Calculated properties

We ran HSE on RbCaAs (P4/nmm) and found that its theoretical E_gap is 2.11 eV.
When monoclinic MnWO4 (P2/c) is calculated with a learned potential, Reuss's bound at 300 K, on a structure that the potential relaxed and DFT didn't, the Reuss-averaged bulk modulus BR at room temperature (ML potential) is 136.4 GPa. When it is measured, the bulk modulus is 131 GPa (single crystal, high-pressure single-crystal diffraction of Macavei and Schulz).
When trigonal NaY2Po3 (P-3m1) is calculated with r2SCAN+rVV10, the crystallographic density Dx is 7.05 g/cc, the signed distance to the hull of all other phases (positive above) is 19 meV per atom, the cohesive energy Ec is 4.11 eV per atom and the DOS at EF is 0.29 per eV per atom.
When orthorhombic GaO (Cmc2_1) is calculated with r2SCAN+rVV10, the atomic volume is 15.2 Å3/atom.